First-principles data

Compound; Symmetry; Case; Functional; Remark; Result; observed
hexagonal ordered Mo₀.₅W₀.₅S₂; P6̄m2; (0001) plane strained biaxially by +0.8%; GFN1-xTB (tight binding); doubtful: it relaxed to a cell whose proportions differ from the given one's by over 8%; mean atomic volume 18 A^3/atom; -
HfZrO4; Cmmm; -; GW (G0W0@LDA); -; calculated band-gap energy 5.5 eV; -
Al2TaNbO8; C2; -; B3LYP; -; calculated band-gap energy 4.6 eV; -
tetragonal ordered GaP₀.₅As₀.₅; P4̄m2; -; GW (G0W0@PBE); -; calculated band-gap energy 1.8 eV; GaP0.5As0.5 (alloy, F-43m): band gap 2.0 eV (300 K)
orthorhombic yttrium aluminum gallium nitride (YAl₂GaN₄); Cmmm; +4.5% (010) biaxial strain, out-of-plane dimension fixed; GGA-PBE; -; calculated direct band gap 1.169 eV; -
scandium iron chloride (ScFeCl₆); -; freestanding sheet, in-plane εxx = εyy = +1%; GGA-PBEsol; -; "largest local magnetic moment (spin contribution) 3.846 Bohr magnetons; total energy per atom referenced to zero strain 0.378 meV atom⁻¹; average in-plane stress (tensile positive) 0.277 N/m"; -
orthorhombic Ge₅Si; Imm2; (001) plane strained biaxially by +1.5%; GFN1-xTB (tight binding); -; mean atomic volume 24 A^3/atom; -
MgO; Pm-3n; -2% biaxial strain in the (001) plane; PBE0; -; calculated direct band gap 5.101 eV; unstrained MgO (Fm-3m): band gap 7.7 eV (direct, optical)
hexagonal WN (tungsten mononitride); P6₃mc; -; SevenNet-0 (machine-learned potential); -; bulk modulus B0 293 GPa; WN (P-6m2): bulk modulus 342 GPa (powder, hydrostatic volume compression)
tetragonal ordered Ga₀.₅Al₀.₅Sb; P4̄m2; under 1 GPa pressure; GGA-PBE; -; calculated direct band gap 0.454 eV; -
rhombohedral BiAlO₃; R3c; (0001) plane strained biaxially by -1%; GGA-PBEsol; -; (0001) out-of-plane strain 0.477 %; -
trigonal vanadium tantalum nitride (VTaN₂); P3̄m1; -; DFT-LDA; -; lowest Γ-point phonon frequency excluding acoustic modes (imaginary reported as negative) 224.3 cm^-1; -
trigonal hafnium zirconium vanadium selenide (Hf₂ZrVSe₈); P3̄m1; -; HSEsol; -; largest local magnetic moment (spin contribution) 1.380 Bohr magnetons; -
CdZnSSe; P3m1; +1.2% uniaxial strain along [0001]; PET-OMAD-S (machine-learned potential); -; "total energy per atom referenced to zero strain 0.949 meV atom⁻¹; uniaxial tensile stress (negative in compression) 1.078 GPa"; -
perovskite potassium zinc fluoride; Pm3̄m; uniaxial ε_[001] = +2%, ε⊥ = 0; PBE+D3; -; electron effective mass 0.71 m₀; -
orthorhombic calcium cobalt fluoride (CaCoF₄); Cmmm; -; PBEsol+U; -; largest local magnetic moment (spin contribution) 2.791 Bohr magnetons; -
orthorhombic intermetallic GdCoAl₄; Pmma; -; PBE+U; -; enthalpy of formation -0.5 eV/atom; -
tetragonal lanthanum ruthenium gallium oxide (La₂RuGaO₆); P4/mmm; -; GGA-PBE; -; "D(E) averaged from about 0.2 eV below to about 0.2 eV above EF 0.306 states/eV per atom; near-EF spin polarization -25.27 %; largest local magnetic moment (spin contribution) 0.497 Bohr magnetons"; -
monoclinic indium aluminum arsenide (In₂AlAs₃); Cc; -; GGA-PBEsol; -; mean atomic volume 26 A^3/atom; -
orthorhombic hafnium tantalum titanium silicide (HfTaTi₂Si₄); Pmmm; -; GGA-PBEsol; -; enthalpy of formation -0.5 eV/atom; -
tetragonal calcium aluminum lead oxide (CaAl₂PbO₆); P4/mmm; -; r2SCAN+rVV10; doubtful: the average over energy may be far from the value at the Fermi level itself, and can even change the other way; D(E) averaged from about 0.2 eV below to about 0.2 eV above EF 0.510 states/eV per atom; -
beta-PtAl; -; (001) plane strained biaxially by +0.75%; GGA-PBE; -; "D(E) averaged from about 0.2 eV below to about 0.2 eV above EF 0.343 states/eV per atom; total energy per atom referenced to zero strain 0.963 meV atom⁻¹; average in-plane stress (tensile positive) 0.822 GPa"; -
ordered InSe₀.₅S₀.₅; -; freestanding sheet; DFT-LDA; -; calculated direct band gap 1.776 eV; -
rhombohedral scandium bismuth aluminum oxide (ScBiAl₂O₆); R3; -; RPBE; -; reciprocal of the direction-averaged inverse hole effective mass 1.643 m₀; -
rhombohedral intermetallic LiPrTl₂; R3̄m; -3.6% (101̄0) biaxial strain, out-of-plane dimension fixed; MACE-MPA-0 (machine-learned potential); -; "total energy per atom referenced to zero strain 19.19 meV atom⁻¹; average in-plane stress (tensile positive) -3.507 GPa"; -
tetragonal magnesium gold tin sulfide (MgAu₂SnS₄); I4̄; using the MgAg₂SnS₄ cell parameters; GGA-PBEsol; -; "mean nearest-neighbour (NN) spacing 2.460 Å; average of the 4 shortest interatomic distances from the Au site 2.482 Å"; -
hexagonal tantalum vanadium carbide (TaVC₂); P6̄m2; under 3 GPa pressure; RPBE; -; "N(EF) 0.440 states/eV per atom; average band velocity magnitude at EF 4.076 10⁵ m/s"; -
monoclinic platinum palladium nickel silicide (Pt₂PdNiSi₄); Pm; -; GGA-PBEsol; -; D(E) averaged from about 0.2 eV below to about 0.2 eV above EF 0.260 states/eV per atom; -
orthorhombic zirconium nickel carbide (ZrNiC₂); Pnma; -; GGA-PBE; -; mean atomic volume 10 A^3/atom; -
rhombohedral Mg₂AsBr; R3m; under 6 GPa pressure; HSE06@PBE; -; calculated direct band gap 1.040 eV; -
rock-salt indium antimonide; Fm3̄m; (001) plane strained biaxially by +0.5%; r²SCAN; without LO-TO splitting; highest phonon wavenumber at q = 0 (without LO–TO splitting) 105 cm^-1; unstrained InSb (F-43m): highest zone-centre phonon 184.8 cm⁻¹
MgCl₂ (magnesium chloride); -; freestanding sheet; r²SCAN; -; electron effective mass 0.40 m₀; -